Comparing methods with experiment: volume

C4H5N5O2 (P21/c). In the lab it is 10.53 Å³/atom (298 K, diffraction). Calculations give 9.58 Å³/atom with r²SCAN+rVV10.

K4Eu2UGe4O16 (P-1). Measurements give 16.24 Å³/atom (296 K, diffraction). Calculations give 16.39 Å³/atom with DFT (r2SCAN).

wurtzite MnO. In the lab it is 13.26 Å³/atom (diffraction). Calculations give 12.7 Å³/atom with r²SCAN+rVV10, 12.75 Å³/atom with DFT (PBE), 13.95 Å³/atom with PBE+U, 13.19 Å³/atom with PBE0, 12.85 Å³/atom with DFT (r2SCAN), 13.15 Å³/atom with r²SCAN+U+rVV10, 13.3 Å³/atom with r²SCAN+U and 13.19 Å³/atom with hybrid DFT (HSE06).

CsLaNb2O7 (P4/mmm). Measurements give 15.49 Å³/atom (296 K, diffraction). Calculations give 15.47 Å³/atom with r²SCAN+rVV10, 15.61 Å³/atom with r²SCANh, 15.66 Å³/atom with PET-MAD-S 1.6 (machine-learned potential), 16.1 Å³/atom with DFT (PBE), 15.71 Å³/atom with DFT (r2SCAN), 15.7 Å³/atom with hybrid DFT (HSE06), 15.38 Å³/atom with DFT (PBEsol) and 16.25 Å³/atom with MACE-MPA-0 (machine-learned potential).

RbAlAs2O7 (P-1). In the lab it is 13.80 Å³/atom (diffraction). Calculations give 13.92 Å³/atom with DFT (r2SCAN).

Ba3As14 (P21/c). Measurements give 27.58 Å³/atom (diffraction). Calculations give 27.84 Å³/atom with r²SCAN+rVV10, 29 Å³/atom with DFT (r2SCAN) and 28.69 Å³/atom with SCAN.

C4H12Al2B12Cl12 (P21/c). Measurements give 15.47 Å³/atom (100 K, diffraction). Calculations give 15.25 Å³/atom with r²SCAN+D3(BJ), 15.68 Å³/atom with HSE06+D3, 15.03 Å³/atom with rVV10, 15.42 Å³/atom with r²SCAN+D4 and 15.16 Å³/atom with SevenNet-0+D3(BJ) (machine-learned potential).

K2Al2Sb3 (P21/c). Measurements give 31.62 Å³/atom (293 K, diffraction). Calculations give 31.53 Å³/atom with r²SCAN+rVV10.